| formula | space group | method | V/N [A^3/atom] | experiment |
|---|---|---|---|---|
| Mg3Pd | P63/mmc | r2SCAN | 19 | Mg3Pd (P63cm): volume 19.39 Å³/atom (293 K, diffraction) |
| LiOsWO6 | Pbcn | r²SCAN+rVV10 | 11 | - |